Crystal  Space group  System  Functional  Volume [Å³/atom]  experimental value
YNaRbCsCl₆  F-43m, No. 216  (001) plane strained biaxially by -1.6%  DFT (PBEsol)  29.1  -
CuAuSn  I4/mmm  +1% biaxial strain in the (001) plane  DFT-LDA  17.4  -
Cu₆Ta₇  R-3m, No. 166  -  r2SCAN meta-GGA  14.9  -
AgNiBa₄O₈  Cmmm, No. 65  +1% uniaxial strain parallel to [100]  DFT (PBEsol)  15.0  -
Sn₂InPd₈  C2/m, No. 12  -  DFT (PBEsol)  16.0  -
In₄LiY₅  P4/mmm, No. 123  -  PET-OMat-S (machine-learned potential)  26.3  -
Cu₂ScLuO₂Se₂  P4mm, No. 99  -1.5% uniaxial strain parallel to [110]  SevenNet-0+D3(BJ) (machine-learned potential)  14.7  -
Hg2Zn4SSe5  Cm  -  PET-MAD-S 1.6 (machine-learned potential)  24.3  -
Sr4MgZn3  Cmmm  -  PET-OMAD-S (machine-learned potential)  29.4  -
Pu2SOF2  P-4m2  P-4m2 order with 33% unlike pairs  r2SCAN meta-GGA  17.8  -
Y₄S₃O₄  Amm2, No. 38  pressure: 4.5 GPa  r2SCAN meta-GGA  16.2  -
PbZrSr₂O₆  Pmma, No. 51  -  MACE-MPA-0+D3(BJ) (machine-learned potential)  14.6  -
WNb₆TaC₄  P3m1, No. 156  pressure: 4 GPa  r2SCAN meta-GGA  13.6  -
HfPbO₃  I4/m, No. 87  -  r2SCAN meta-GGA  16.9  HfPbO3 (Pbam): volume 14.12 Å³/atom (diffraction)
Ga₂La  P6/mmm, No. 191  (11-20) plane strained biaxially by -2.4%  DFT (PBEsol)  22.4  unstrained Ga2La (P6/mmm): volume 23.72 Å³/atom (293 K, diffraction)
Ni₄Pt₇  P-1, No. 2  -  PET-OMat-S (machine-learned potential)  14.0  -
ordered SnS₁.₅Se₀.₅  P-1, No. 2  (001) plane strained biaxially by -3.6%  rev-vdW-DF2  23.0  -
LaKCl₄  P4/mmm, No. 123  -  LAK  29.2  -
SnHgCa₂  Fm-3m, No. 225  -  r2SCAN meta-GGA  28.0  -
CdSnGePAs  P1  -  r²SCAN+rVV10  23.8  -
BaSrPBr  R3m  -  DFT (PBEsol)  33.5  -
TiSi₄C₄Sn  Cm, No. 8  -  r2SCAN meta-GGA  13.7  -
Be₂Si₂BiAs₃  C2, No. 5  -  DFT (PBEsol)  20.6  -
ZnCd₂Mg₂S₅  Cm, No. 8  -  DFT (PBEsol)  22.7  -
ordered Hf₀.₇₅Zr₀.₂₅O₂  I-42m, No. 121  (001) plane strained biaxially by +2%  vdW-DF-cx  11.4  -
Nb2NiAs  P21/m  -  HSE06 hybrid DFT  15.1  -
PoSe2  R-3m  -  r²SCAN+rVV10  29.5  -
ordered Hg₀.₈Zn₀.₂Se  R-3m, No. 166  -  r2SCAN meta-GGA  22.8  -
ScBiSn₂Se₂S₃  Cm, No. 8  (001) plane strained biaxially by +3.6%  DFT (PBEsol)  26.9  -
GaAgOS  P2₁/c, No. 14  -  DFT (PBEsol)  17.8  -
AgRh₃Ir₂  P3m1, No. 156  -0.75% uniaxial strain parallel to [0001]  SCAN+rVV10  14.0  -
Zn₂CoY₃  P4/mmm, No. 123  pressure: 3 GPa  r2SCAN meta-GGA  20.8  -